DFT results

## hcp Hf, H(i) (q = 0) defect, 36-atom cell
DFT-PBE results
largest host-atom relaxation distance: 0.076 angstrom

## Hf2TiCN2 (space group P-3m1), (10-10) surface, 11.0 Å film
MS2 results
work function: 3.72 eV

## HfTaC2 (space group R-3m, No. 166)
DFT-PBEsol results
a-axis lattice constant: 3.190 angstrom
unit cell dimension c: 15.69 angstrom

## CaPd5 (space group P6/mmm, No. 191), Ag(Pd) defect (8-fold site), 1 in 30
DFT-r2SCAN results
substitution energy: 0.20 eV

## SnGeO4 (space group I41md)
PBE+D3(BJ) results
average volume per atom: 11.2 Å³/atom

## stannite-type Cu2CoSnS4, Cr(Co) defect, 1 in 4
DFT-PBEsol results
substitution energy: 0.09 eV

## Hf3TiC4 (space group R-3m), neutral C vacancy (next to 6 Hf), 32-atom cell
DFT-PBE results
density of states within about 0.4 eV of the Fermi energy: 0.179 states/eV per atom

## Al4As3P (space group P-43m, No. 215)
WC results
remark: doubtful: it includes the strain energy of another functional's geometry
mixing energy relative to AlAs and AlP in the F-43m structure: 6.262 meV/atom

## Ga3AlIn2N6 (space group P31m, No. 157)
DFT-PBEsol results
average volume per atom: 12.4 Å³/atom

## Fe3NiB2(110) surface (space group Fmm2, No. 42), 5.4 Å film
DFT (LDA) results
net magnetic moment μ: 1.05 Bohr magnetons per atom

## Zr2BC(10-10) surface (space group R-3m, No. 166), 5.8 Å film
AM05 results
density of states within about 0.2 eV of the Fermi energy: 0.672 states/eV per atom

## CuAl (space group P4/mmm), (110) surface, 6.2 Å film
revPBE results
density of states within about 0.2 eV of the Fermi energy: 0.417 states/eV per atom

## Hf4ZrC5(110) surface (space group C2/m, No. 12), 12.3 Å film
DFT-PBE results
remark: doubtful: it includes the strain energy of another functional's geometry
surface energy per unit area: 3.66 J/m2

## ZrSiS(100) surface (space group P4/nmm, No. 129), 5.3 Å film
DFT-r2SCAN results
work function: 4.37 eV

## TiRuO4 (space group Cmmm, No. 65)
DFT-PBE results
density of states within about 0.4 eV of the Fermi energy: 0.532 states/eV per atom
spin polarization near the Fermi level: -38.98 %
maximum atom-resolved spin moment: 0.778 μ_B

## Cs2O(11-20) surface (space group R-3m, No. 166), 10.7 Å film
DFT-r2SCAN results
ionization potential: 2.02 eV

## YRu3B2 (space group P6/mmm)
WC results
density of states within about 0.4 eV of the Fermi energy: 0.685 states/eV per atom

## Al3P2As(100) surface (space group I-4m2, No. 119), 3.9 Å film
HSE06@PBE results
ionization potential: 6.27 eV

## ScTaO4 (space group I-4m2)
DFT (LDA) results
ΔE_f: -3.58 eV atom⁻¹

## hexagonal close-packed Pt, Ga(Pt) defect, 1 in 36
DFT-r2SCAN results
remark: doubtful
density of states within about 0.4 eV of the Fermi energy: 1.347 states/eV per atom

## MgS(10-10) surface (space group P63mc, No. 186), 10.5 Å film
HSE06@PBE results
electron affinity χ: 3.67 eV

## Mg3ZnO4 (space group C2/m, No. 12)
PBE+D3(BJ) results
calculated minimum direct band gap: 3.330 eV

## ε-Fe(10-10) surface, 17.0 Å film
DFT-PBE results
remark: doubtful
work function: 4.83 eV
measured: Fe (Im-3m): work function = 4.48 eV (thermionic emission)

## LiMgPdSn-type MnFeCoSi, Mn(Co) (q = 0) defect, 32-atom cell, from the pure elements
PET-OMat-S (machine-learned potential) results
formation enthalpy: 0.18 eV

## wurtzite InP (space group P63mc, No. 186), V(P) (q = 0) defect, 36-atom cell
HSE06+D3(BJ) results
calculated widest band gap in the vicinity of the Fermi level: 1.091 eV
calculated E_LUMO − E_HOMO: 0.000 eV
maximum atom-resolved spin moment: 0.048 μ_B
measured: InP (P63mc): band gap = 1.42 eV (nanostructure, 300 K, photoluminescence)

## Cd2SnS3 (space group P-3m1), neutral Ar interstitial, 24-atom cell
PBE0 results
calculated widest band gap in the vicinity of the Fermi level: 1.521 eV
calculated E_LUMO − E_HOMO: 1.521 eV

## La5YO9 (space group P3m1), Zr substituting for La (site 1 of 5), 20% Zr
DFT-PBE results
a-axis lattice constant: 3.827 angstrom
unit cell dimension c: 18.10 angstrom
average distance from the impurity site to the 7 nearest atoms: 2.352 angstrom
volumetric strain based on volume per atom: -5.147 %

## SrSnMoO6 (space group P312, No. 149), Sn(i) (q = 0) defect, 27-atom cell
DFT-r2SCAN results
calculated widest band gap in the vicinity of the Fermi level: 1.413 eV
calculated E_LUMO − E_HOMO: 0.244 eV

## lonsdaleite (C), V(C) (q = 0) defect, 72-atom cell
DFT-r2SCAN results
maximum atom-resolved spin moment: 0.328 μ_B

## Mo5As4(110) surface (space group I4/m, No. 87), 6.8 Å film
DFT-r2SCAN results
work function: 4.22 eV

## YRu2Si2 (space group I4/mmm), (100) surface, 8.3 Å film
DFT-PBEsol results
density of states within about 0.2 eV of the Fermi energy: 0.707 states/eV per atom

## HfZr2CN2 (space group Immm)
PET-MAD-S 1.6 (machine-learned potential) results
min. optical phonon freq. at Γ (imag. as negative): 134.6 cm-1